Calculated properties

crystal & symmetry & system & theory & remark & result & measured \\
\hline
Ta2O5 & Cmmm & (010) surface, 19.5 Å film & r2SCAN & - & EA 4.49 eV & Ta2O5 (phase not stated): electron affinity 3.3 eV \\
Pb4SnSe5 & I4/mmm & (110) surface, 12.1 Å film & vdW-DF-cx & - & E_vac − E_VBM 4.25 eV & - \\
hexagonal La2O3 & P-3m1 & (0001) surface, 18.1 Å film & PBE & doubtful: it includes the strain energy of another functional's geometry & surface energy γ 0.59 J/m2 & - \\
Fe3Ge & Pm-3m & - & WC & - & DOS within ~0.2 eV of EF 0.753 states/eV per atom; mean magnitude of the group velocity on the Fermi surface 2.478 10⁵ m/s; DOS spin polarization near EF -59.06 %; maximum spin magnetic moment on a single atom 2.170 μ_B & ordered moment 2.2 μB (for Fe, magnetization and Mossbauer spectroscopy) \\
HfTeSe & - & freestanding sheet & r2SCAN+rVV10 & - & E_vac − EF 4.94 eV & - \\
Cd2SeTe & P3m1 & (11-20) slab, 6.8 Å thin film & RPBE & - & E_vac − E_VBM 5.54 eV & - \\
Ca & - & (110) thin film, ≈10-Å-thick layer & PW91 & - & DOS within ~0.2 eV of EF 1.383 states/eV per atom & - \\
MgGeO3 & R32 & - & PBE & doubtful & direction-averaged hole mass mh (harmonic mean) 2.510 m0 & - \\
W2MoSi6 & C222 & (001) slab, 19.8 Å thin film & PBE & - & E_vac − EF 4.27 eV & - \\
Fe3NiB2 & Fmm2 & (110) surface, 7.2 Å film & LDA & - & E_vac − EF 4.58 eV & - \\
Si & - & point defect C_Si, dopant: C, 3.12% & PBEsol & - & computed maximum gap around the Fermi energy 0.444 eV; computed energy gap between occupied and unoccupied states 0.444 eV & undoped Si (crystalline, Fd-3m): band gap 1.1 eV \\
S-MgCuAl2 & - & (001) slab, 3.5 Å thin film & PET-OMat-S (machine-learned potential) & - & surface energy γ 1.45 J/m2 & - \\
WCu & P4/mmm & neutral point defect V_W, calculated in a cell of 32 atoms & PBE & - & mean outward displacement of first-shell atoms from the defect site -0.029 angstrom; displacement d_max of the most displaced host atom 0.044 angstrom & - \\
BiSbTe3 & P21/m & sheet, 1 layer & r2SCAN & doubtful: it includes the strain energy of another functional's geometry & ΔHf -0.18 eV atom⁻¹ & - \\
hexagonal LaCl3 & P6_3/m & (10-10) slab, 13.2 Å thin film & PBEsol & - & E_vac − E_VBM 7.68 eV & - \\
Mg3P2 & P-3m1 & (11-20) surface, 8.3 Å film & HSE06@PBE & - & computed Eg^dir 1.618 eV & bulk Mg3P2 (Ia-3): band gap 1.6 eV (approximate value) \\